DFT results

compound; symmetry; method; remark; highest phonon wavenumber at q = 0 (without LO–TO splitting) [cm-1]; lab value
orthorhombic CuLiS3Zr; Cmc21, orthorhombic; r2SCAN+rVV10; without LO-TO splitting; 351; -
monoclinic BrCl3Pb; P21/c, monoclinic; r2SCAN+rVV10; without LO-TO splitting; 311; -
orthorhombic Ba3Nb2O10Ti; Cmcm, orthorhombic; r2SCAN; without LO-TO splitting; 825; -
tetragonal BeCu2I4; I-42m, tetragonal; r2SCAN+rVV10; without LO-TO splitting; 422; -
famatinite-type In0.25Ga0.75P; I-42m, tetragonal; r2SCAN; without LO-TO splitting; 388; -
orthorhombic GaLaO3; Imma, orthorhombic; r2SCAN; without LO-TO splitting; 718; -
tetragonal C4KN4Tl; I41/a, tetragonal; r2SCAN; without LO-TO splitting; 2243; -
SbTeI; Pnma; r2SCAN+rVV10; without LO-TO splitting; 177; -
trigonal As2Cd2Sr; P-3m1, trigonal; r2SCAN+rVV10; without LO-TO splitting; 170; -
cubic BaNb2O12Si3; P213, cubic; r2SCAN; without LO-TO splitting; 1129; -
monoclinic BeCsP; C2/m, monoclinic; r2SCAN; without LO-TO splitting; 679; -
monoclinic BLaMoO6; P21, monoclinic; HSE06; without LO-TO splitting; 1471; -
cubic perovskite O3RbTa; -; r2SCAN; without LO-TO splitting; 485; -
orthorhombic CdCsSe3Y; Cmcm, orthorhombic; r2SCAN+rVV10; without LO-TO splitting; 218; -
tetragonal BeNa2O4Si; I-4, tetragonal; r2SCAN; without LO-TO splitting; 921; -
orthorhombic BNaO7P2; Pcca, orthorhombic; r2SCAN+rVV10; without LO-TO splitting; 1311; -
monoclinic B2F7Rb; C2, monoclinic; r2SCAN+rVV10; without LO-TO splitting; 1256; -
AlAsO4; I41md; r2SCAN; without LO-TO splitting; 869; -
PbI2; Fm-3m; r2SCAN+rVV10; without LO-TO splitting; 91; PbI2 (layered hexagonal, P-3m1): highest zone-centre phonon = 94.1 cm⁻¹ (film, 300 K, Raman)
orthorhombic BrCl3LaTl; Pmc21, orthorhombic; r2SCAN+rVV10; without LO-TO splitting; 225; -
monoclinic P2Pd; C2/c, monoclinic; r2SCAN; without LO-TO splitting; 462; -
Li2TiWO6; Pc; r2SCAN; without LO-TO splitting; 953; -
orthorhombic O2Te; Pnma, orthorhombic; r2SCAN+rVV10; without LO-TO splitting; 786; O2Te (alpha-O2Te tetragonal, P41212): highest zone-centre phonon = 784 cm⁻¹ (single crystal, polarized Raman)
rhombohedral Bi2CaK4; R-3m, rhombohedral; r2SCAN+rVV10; without LO-TO splitting; 162; -